DFT results

Q: What does HSE give for orthorhombic Ba₃PbO₄ (space group Pmn2₁)?
A: The calculated band gap is 3.27 eV.

Q: What does HSE06 with spin-orbit coupling give for monoclinic Cs₂Bi₄Se₇ (space group P2₁/m)?
A: The calculated band gap is 0.67 eV.

Task: estimate the r²SCAN result for MgZr3Tc2 (space group P4/mmm).
Answer: calculated band gap 0.00 eV

Q: What does DD-RSH-CAM with spin-orbit coupling give for grumiplucite (Bi₂HgS₄) (space group C2/m)?
A: The calculated band gap is 1.43 eV.
Experiment gives it a band gap of 1.41 eV (powder, diffuse reflectance).

Q: What does HSE give for cubic EuY₂O₄ (space group Fd-3m)?
A: The calculated band gap is 2.15 eV.

Q: What does r²SCAN give for orthorhombic RbAu₃Ge₂ (space group Pmmn)?
A: The calculated band gap is 0.00 eV.

Task: estimate the an optimally tuned hybrid with spin-orbit coupling result for orthorhombic Cu₂MgSiS₄ (space group Pmn2₁).
Answer: calculated band gap 3.45 eV
In experiments on it, the band gap is 3.2 eV (orthorhombic).

Task: estimate the r²SCAN+rVV10 result for rhombohedral Zr₃O (space group R-3c).
Answer: calculated band gap 0.00 eV